Calculated properties

Experiment gives unstrained SrS (Fm-3m) a volume of 27.27 Å³/atom (diffraction). With optB88-vdW, we obtain for rock-salt SrS (Fm-3m) (+1.2% uniaxial strain along [111]) a mean atomic volume of 27.9 Å^3/atom.
With PET-OMAD-S (machine-learned potential), we obtain for BInN₂ (I4̄2d, #122) a mean atomic volume of 9.5 Å^3/atom.
When unstrained MgB2 (P6/mmm) is measured, the volume is 9.68 Å³/atom (diffraction). Calculations on AlB2-type MgB2 (P6/mmm) (-1% uniaxial strain along [11-20]) with PET-OMat-S (machine-learned potential) yield a mean atomic volume of 9.5 Å^3/atom.
With GGA-PBE, we obtain for Cs₃BrCl₂ (P3̄m1, #164) a mean atomic volume of 38.8 Å^3/atom.
Calculations on B2 RhAl (Pm3̄m, #221) (at p = 4.5 GPa) with rev-vdW-DF2 yield a mean atomic volume of 13.2 Å^3/atom.
With PET-OMat-S+D3(BJ) (machine-learned potential), we obtain for CuAu-ordered InGaP2 (P-4m2) (+3% biaxial strain in the (001) plane) a mean atomic volume of 23.4 Å^3/atom.
Calculations on ordered Mg₀.₅Cd₀.₅Se (P3m1, #156) with PET-MAD-S 1.6+D3(BJ) (machine-learned potential) yield a mean atomic volume of 27.1 Å^3/atom.
As measured, TiO2 (P42/mnm) has a volume of 10.39 Å³/atom (diffraction). With GGA-PBEsol, we obtain for TiO₂-B a mean atomic volume of 11.8 Å^3/atom.
With r2SCAN meta-GGA, we obtain for stannite Cu₂CdGeTe₄ a mean atomic volume of 28.7 Å^3/atom.
Experiment gives SrAuSb (P63/mmc) a volume of 27.40 Å³/atom (diffraction). Calculations on SrAuSb (P6₃/mmc, #194) with GGA-PBEsol yield a mean atomic volume of 27.3 Å^3/atom.
Experimentally, V (Im-3m) at ambient pressure has a volume of 13.88 Å³/atom (diffraction). Calculations on body-centered cubic V (at p = 8 GPa) with PET-OMat-S (machine-learned potential) yield a mean atomic volume of 12.9 Å^3/atom.
In experiments on Na2S (Fm-3m), the volume is 23.39 Å³/atom (diffraction). Calculations on antifluorite Na2S (Fm-3m) with DFT-LDA yield a mean atomic volume of 21.7 Å^3/atom.
With EAM (force field), we obtain for TiW₃ (P4/mmm, #123) a mean atomic volume of 16.2 Å^3/atom.
In experiments on PbS (Fm-3m) at ambient pressure, the volume is 26.15 Å³/atom (diffraction). Calculations on B1 PbS (at p = 1 GPa) with GGA-PBEsol yield a mean atomic volume of 25.3 Å^3/atom.
As measured, ZrB2 (P6/mmm) at ambient pressure has a volume of 10.18 Å³/atom (diffraction). With PET-MAD-S 1.6 (machine-learned potential), we obtain for AlB2-type ZrB2 (P6/mmm) (at 5 GPa) a mean atomic volume of 10.0 Å^3/atom.
With GGA-PBEsol, we obtain for TaTi₂C₃ (P3̄m1, #164) a mean atomic volume of 10.3 Å^3/atom.